{"compound": "Gd₂Ni₃Si₅", "space_group": "Ibam", "method": "PBE+U", "a-axis length [Å]": 9.608, "unit-cell parameter b [Å]": 11.22, "c-axis lattice parameter [Å]": 5.679}
{"compound": "K₃AgCr₂O₈", "space_group": "P3̄m1", "system": "on the lattice of K3NaCr2O8", "method": "LDA", "calculated E_g [eV]": 2.1}
{"compound": "FeB-type TiSi", "space_group": "Pnma", "system": "+2.4% biaxial strain in the (100) plane", "method": "PET-OMAD-S (machine-learned potential)", "strain energy E_s [meV per atom]": 14.58, "⟨σ_∥⟩ (tension positive) [GPa]": 6.456}
{"compound": "Au₃SnSb", "space_group": "P2/m", "method": "LDA", "calculated E_g [eV]": 0.0}
{"compound": "HgGaSSe", "system": "2D slab, -1% biaxial strain in its plane", "method": "PBEsol", "calculated E_g [eV]": 0.0}
{"compound": "Zn₂AsBr", "space_group": "R3m", "system": "+2.25% shear strain between [0001] and [1-100]", "method": "PET-OMat-S (machine-learned potential)", "remark": "doubtful: it relaxed to a cell whose proportions differ from the given one's by over 8%", "strain energy E_s [meV per atom]": 0.755, "shearing stress [GPa]": 0.037}
{"compound": "Li₂MnV₃O₈", "space_group": "P6₃mc", "system": "+4.5% shear strain between [1-100] and [0001]", "method": "PBE", "⟨d_NN⟩ [Å]": 1.913, "d_min(O–first shell) [Å]": 1.807, "distance from O to its farthest first-shell neighbor [Å]": 2.351}
{"compound": "HgCd3S3Se", "space_group": "P3m1", "method": "PBE", "stiffness matrix element C44 [GPa]": 13.79, "Poisson's ratio ν_H in the Hill approximation": 0.357, "longitudinal sound speed in the polycrystalline material [km/s]": 3.630, "v_t (polycrystal) [km/s]": 1.710, "Debye temperature from elastic constants [K]": 190.5}
{"compound": "HgZnOSe", "space_group": "P3m1", "method": "MACE-MPA-0 (machine-learned potential)", "remark": "without LO-TO splitting", "highest optical phonon frequency at Γ [cm⁻¹]": 338}
{"compound": "YGa₂", "space_group": "P6/mmm", "method": "vdW-DF-cx", "electronic DOS in a window of about ±0.2 eV centered on the Fermi energy [states/eV per atom]": 0.412, "Fermi-surface average of v_F [10⁵ m/s]": 6.373}
{"compound": "LiNbO3-type MgTiO3", "space_group": "R3c", "method": "PBEsol", "E_form [eV per atom]": -3.0, "expt.": "MgTiO3 (R-3): formation enthalpy -3.26 eV/atom (298 K, Kubaschewski's thermochemical tables)"}
{"compound": "Sn₃PbS₂Se₂", "system": "2D slab, +0.75% biaxial strain in its plane", "method": "PBE", "remark": "doubtful", "ionisation energy [eV]": 4.5}